Computed values

DFT-HSE06 run on Ba8As2Se5 [I4/mmm] finished: computed band gap = 0.00 eV
r2SCAN+U run on MgNiMn2O6 [R-3] finished: density = 5.01 g/cm³, energy above competing phases = 0 meV/atom
DFT-r2SCAN run on LaMgB5O10 (lanthanum magnesium borate) [P21/c, #14] finished: volume = 9.3 Å³/atom; vs experiment: volume 9.40 Å³/atom (diffraction)
DFT-r2SCAN run on pyrite-type gold diantimonide finished: bulk modulus = 81 GPa